Calculated properties

At the r²SCAN level, Cr5Ga (No. 164) shows a ρ of 6.89 g/cc, a ΔE vs. competing phases of 13 meV atom⁻¹, a crystal binding energy relative to isolated atoms of 3.42 eV per atom and an electronic DOS g(E_F) of 0.03 per eV per atom.
According to r2SCAN+rVV10, Mg2OsH4 (No. 63) has a shear elastic modulus of 50 GPa and an elastic modulus of 122 GPa.
At the r²SCAN level, Ti2ZnN (No. 194) shows a shear elastic modulus of 103 GPa and an elastic modulus of 253 GPa.
According to r2SCAN+DMFT at 600 K, paramagnetic, Ba6Ni5O15 (No. 155) has a maximum root-mean-square z component of the instantaneous local moment in DMFT of 1.92 μB, a maximum persistent local magnetic moment along one axis in the paramagnetic state (DMFT) of 1.88 μB and an E_g (DMFT, paramagnetic) of 1.69 eV.
According to r²SCAN, Mn3Fe2 (No. 166) has a volume of 13.5 Å³ per atom.
At the r²SCAN level, Th5Si6 (No. 65) shows a formation energy per atom of -0.69 eV per atom.
At the r²SCAN level, BaNb2O3(PO4)2 (R-3m) shows a net spin moment of 0.00 μB per atom.
According to AFQMC on cohesion (with the RPA's size correction), Cs3AsS4 (I-43m) has an auxiliary-field QMC cohesive energy E_coh of 3.212 eV per atom and a correlation share of E_coh of 45 %.
At the r²SCAN level, Cs2CoO3 (No. 64) shows a maximum local magnetic moment of 2.77 μB, a magnetic polarization J of 0.00 T and an energy of the lowest non-ferromagnetic order relative to the ferromagnetic state of -297 meV per magnetic atom.
At the r²SCAN level, the CuAuSn(114) surface (No. 139) shows a work function φ of 4.56 eV.
At the r²SCAN level, the Fe7Co4Ga(20-1) surface (No. 2) shows a work function φ of 4.86 eV.
At the r²SCAN level, Zn2TiON2 (Cmc21) shows a shear elastic modulus of 51 GPa and an elastic modulus of 135 GPa.
At the r²SCAN level, ErNi3Si (No. 107) (remark: 4f levels left out) shows a calculated energy gap of 0.00 eV.
Experiment gives Hf3Mn2Ga6 (Pmmn) a volume of 16.38 Å³/atom (diffraction). At the r²SCAN level, Hf3Mn2Ga6 (No. 59) shows a volume of 16.5 Å³ per atom.
At the QSGW with the vertex level, LaSb5O9 (Cm) shows a vertex-corrected QSGW band gap of 4.08 eV and a lowest direct QP bandgap (QSGW incl. vertex correction) of 4.52 eV.
At the r2SCAN+rVV10 level, (NH4)2Cu(C2O4)2 (P21/c) shows a shear elastic modulus of 11 GPa and an elastic modulus of 29 GPa.
At the diffusion Monte Carlo on cohesion (with LDA's fixed nodes) level, SbAsSe3 (Pnma) shows a DMC cohesive energy of 2.76 eV per atom.
At the r²SCAN level, the RuRh(10-12) surface (No. 187) shows a surface energy of 2.93 J/m².
At the r²SCAN level, Ti4MoCo (P-3m1) shows a net spin moment of 0.00 μB per atom.
At the r²SCAN level, Nd3Ni2Sn7 (No. 65) shows a volume of 24.0 Å³ per atom.
According to HSE06+D3, CdZnTe2 (P-4m2) has a calculated minimum direct energy gap of 1.94 eV, a calculated band gap including spin-orbit coupling of 1.63 eV, a ρ of 5.91 g/cc and a ΔE vs. competing phases of 11 meV atom⁻¹.
At the r²SCAN level, Al4As3P (No. 215) shows a shear elastic modulus of 47 GPa and an elastic modulus of 117 GPa.
According to HSE06 fit to orders, NaCr3O8 (No. 12) (transition: Néel) has a paramagnetic Curie temperature θ_p by energy-mapping analysis with HSE06 of -3 K.
At the r2SCAN+U level, MnFeSiO4 (No. 62) shows a net spin moment of 0.00 μB per atom.
According to AFQMC on cohesion (against r2SCAN), CaPbAl4O8 (No. 44) has an auxiliary-field quantum Monte Carlo correction to the cohesive energy of -0.01 eV per atom.
At the r²SCAN level, Sr3Ir4Pb13 (No. 223) shows a shear elastic modulus of 28 GPa and an elastic modulus of 74 GPa.
According to r²SCAN, GdZnGa (No. 194) has a K_0 of 77 GPa.
At the r²SCAN level, Nb2InC MAX phase (P63/mmc) shows a formation energy per atom of -0.53 eV per atom.
According to r2SCAN+rVV10, Sr(H2PO2)2 (No. 15) has a formation energy per atom of -1.66 eV per atom.
According to r²SCAN, PtVO4 (Cmmm) has a K_0 of 266 GPa.
At the r²SCAN level, PoO2 (No. 225) shows a shear elastic modulus of 83.3 GPa and an elastic modulus of 217 GPa.
According to diffusion Monte Carlo on cohesion (with LDA's fixed nodes), Sr2OTe (No. 129) has a DMC cohesive energy of 4.64 eV per atom.